DFT results

Compound, Symmetry, System, observed, Method, Volume [Å³/atom]
Li3MoO3F3, R3, +1% biaxial strain in the (0001) plane, -, r²SCAN+SOC, 10.3
Mn2AlPd9, P-3m1, -, -, r²SCAN+rVV10, 14.5
BaB2HfO6, R-3, -, "BaB2HfO6 (R3c): volume 13.00 Å³/atom (295 K, diffraction)", HSE06 hybrid DFT, 13.1
ordered AgInSe1.5S0.5, Pm, +1% uniaxial strain parallel to [010], -, HSE06 hybrid DFT, 27.9
Co3Ga2Ge2, Immm, -, -, r2SCAN meta-GGA, 12.9
ordered In0.5Ga0.5AlO3, R3m, -, -, r2SCAN meta-GGA, 10.3
Zr2C, P-31m, -, -, SevenNet-0 (machine-learned potential), 17.0
Nb3AlC, Pm-3m, -, -, DFT-LDA, 15.1
Ti2Ru3P2, R3m, -, -, PBEsol+U, 13.9
ordered BiSeI0.5Br0.5, Pm, -, -, HSE06+D3(BJ), 31.8
Cd2SrS3, Immm, -, -, r²SCAN+rVV10, 22.3
RbGaH4, F-43m, (111) in-plane biaxial strain of -0.5%, -, r2SCAN meta-GGA, 17.8
AlB4N3P2, Imm2, -, -, r2SCAN meta-GGA, 9.4
Sc2Se2Te, Immm, (100) in-plane biaxial strain of +0.5%, -, AM05, 26.4
TiRu2RhAl2, Cmmm, -, -, PET-OMat-S (machine-learned potential), 13.9
CaMg2P2O8, P-3, -, -, WC, 13.5
NbCoPdSi2, I-4m2, -, -, TM, 13.7
Pb3SnS4, C2/m, -, -, DFT-LDA, 24.6
Co2Fe3, C2/m, (001) in-plane biaxial strain of +2.4%, -, PET-OMat-S (machine-learned potential), 11.8
TaRhCoZn, I-4m2, 10 GPa, -, MACE-MPA-0 (machine-learned potential), 13.4
Cs5CuAs2, R-3m, -, -, r²SCAN+D3(BJ)-ATM, 38.2
FrInO2, I-42d, -, -, r²SCAN0, 21.6
NaCuZnSnSe4, I-4, -, -, HSE06 hybrid DFT, 26.1
CdLa2N2, I4/mmm, -, -, DFT (PBEsol), 18.9